M08-HX run on ZnNbVO6 (zinc niobium vanadium oxide) [Cm, monoclinic], +1% uniaxial deformation along [100] finished: computed smallest direct gap = 7.435 eV
GW (G0W0@r²SCAN) run on ZnSi2O5 [C2/c] finished: computed smallest direct gap = 6.617 eV
HSE12 run on SrLa2ZrO6 (strontium lanthanum zirconium oxide) [R-3, rhombohedral] finished: computed smallest direct gap = 6.217 eV
rev-vdW-DF2 run on ordered In0.25Al0.75N [Pm, monoclinic] finished: computed smallest direct gap = 2.125 eV
r²SCAN+rVV10 run on silicon(IV) oxide (SiO2) [C2/m, monoclinic] finished: computed smallest direct gap = 6.213 eV; vs measured: SiO2 (P42/mnm): optical gap = 8.75 eV (single crystal, 290 K, optical absorption threshold)
DFT (PBEsol) run on C2N2O3 [Pnma, orthorhombic] finished: computed smallest direct gap = 2.566 eV
hybrid DFT (HSE06) run on Ge3SnSe2Te2 [P4mm] finished: computed smallest direct gap = 0.701 eV
hybrid DFT (HSE06) run on K2UO4 [I4/mmm] finished: computed smallest direct gap = 4.114 eV